Simulation summary

When a two-dimensional structure of MoO2 (molybdenum dioxide) is calculated with HSE06, the theoretical direct gap Eg,dir is 2.667 eV. When ordered Cd0.5Hg0.5Se (No. 115) is calculated with HSEsol, the theoretical direct gap Eg,dir is 0.558 eV. We ran HSE06@PBE on In2GaAlAs4 (No. 8) and found that its theoretical direct gap Eg,dir is 0.954 eV. We ran HSE06@PBE on orthorhombic tridymite (silica) (No. 20) (-2.4% biaxial strain in the (100) plane) (remark: doubtful: differences from other cells or methods may come from unequal k-meshes, smearings or other settings) and found that its theoretical direct gap Eg,dir is 7.537 eV. In the lab, unstrained SiO2 (P42/mnm) shows an optical gap of 8.75 eV (single crystal, 290 K, optical absorption threshold). We ran HSE06 on TiSi5C6 (P3m1) and found that its theoretical direct gap Eg,dir is 2.043 eV. We ran GW (G0W0 from PBE) on GeZrO4 (No. 115) (on the lattice of HfZrO4) and found that its theoretical direct gap Eg,dir is 0.695 eV. When InPS4 (I-4) (at 1 GPa) is calculated with HSE06@PBE, the theoretical direct gap Eg,dir is 3.469 eV. In experiments on InPS4 (I-4) at ambient pressure, the band gap is 3.44 eV. We ran PBE on ordered PbS0.25Se0.75 (No. 123) (-4.5% uniaxial strain along [001]) and found that its theoretical direct gap Eg,dir is 0.149 eV. We ran HSE06 on Cd2HgSTe2 (No. 44) (+0.8% uniaxial strain along [001]) and found that its theoretical direct gap Eg,dir is 0.636 eV. We ran PBE0@PBE on a two-dimensional structure of WSTe (-1% biaxial strain in its plane) and found that its theoretical direct gap Eg,dir is 2.818 eV. We ran PBE on Zr3Si3N8 (No. 5) and found that its theoretical direct gap Eg,dir is 1.494 eV. When reidite-type hafnium silicate is calculated with HSE06@PBE, the theoretical direct gap Eg,dir is 7.027 eV. When ScAl3N4 (P-43m) is calculated with HSE06, the theoretical direct gap Eg,dir is 4.842 eV. When InAlPAs (No. 156) is calculated with HSE06, the theoretical direct gap Eg,dir is 1.409 eV. We ran PBEsol on SnSi4C5 (I-4m2) (+3% biaxial strain in the (100) plane) and found that its theoretical direct gap Eg,dir is 0.899 eV. When sinoite (disilicon dinitride oxide) (-1.2% uniaxial strain along [010]) is calculated with r²SCAN, the theoretical direct gap Eg,dir is 5.473 eV. We ran rev-vdW-DF2 on NiPS3 (nickel phosphorus trisulfide) (No. 12) and found that its theoretical direct gap Eg,dir is 0.622 eV. Measurements on it find a band gap of 1.6 eV. When W2MoO9 (No. 65) (-2.25% biaxial strain in the (001) plane) is calculated with LAK, the theoretical direct gap Eg,dir is 1.653 eV. We ran RPBE on HfZr2GeO8 (No. 25) and found that its theoretical direct gap Eg,dir is 1.008 eV. When cubic cadmium fluoride (-3% uniaxial strain along [110]) is calculated with PBEsol, the theoretical direct gap Eg,dir is 3.318 eV. In the lab, unstrained CdF2 (Fm-3m) shows a smallest direct gap of 8.7 eV. We ran HSE06 on SrZrO2Se (P4/mmm) and found that its theoretical direct gap Eg,dir is 3.390 eV. We ran HSE06@PBE on InAuS3 (No. 15) (+2.4% biaxial strain in the (100) plane, other dimensions held) and found that its theoretical direct gap Eg,dir is 1.439 eV. We ran PBEsol on Zn3InScO6 (No. 160) (+3% uniaxial strain along [11-20]) and found that its theoretical direct gap Eg,dir is 0.972 eV. We ran HSEsol on TiSi3O8 (No. 65) and found that its theoretical direct gap Eg,dir is 3.497 eV. When ordered Mg0.5Cd0.5Se (No. 156) is calculated with HSE06@PBE, the theoretical direct gap Eg,dir is 2.338 eV. When ordered Cd0.5Hg0.5S (No. 115) is calculated with HSEsol, the theoretical direct gap Eg,dir is 1.149 eV. We ran GW (G0W0 from PBE) on Cd2SiMoO7 (No. 8) (-3% uniaxial strain along [010]) and found that its theoretical direct gap Eg,dir is 4.382 eV. When anatase TiO2 (I41/amd) (at 4.5 GPa) is calculated with PBE, the theoretical direct gap Eg,dir is 2.430 eV. Measurements on TiO2 (anatase, I41/amd) at ambient pressure find a smallest direct gap of 3.5 eV. We ran PW91 on GeTiO3 (Pm-3m) and found that its theoretical direct gap Eg,dir is 2.169 eV. When SiGe (P3m1) (at 1 GPa) is calculated with PBEsol, the theoretical direct gap Eg,dir is 0.277 eV. When Ca2NCl (calcium nitride chloride) (No. 164) is calculated with LAK, the theoretical direct gap Eg,dir is 2.676 eV. When YScInN3 (No. 156) is calculated with HSE03, the theoretical direct gap Eg,dir is 2.951 eV.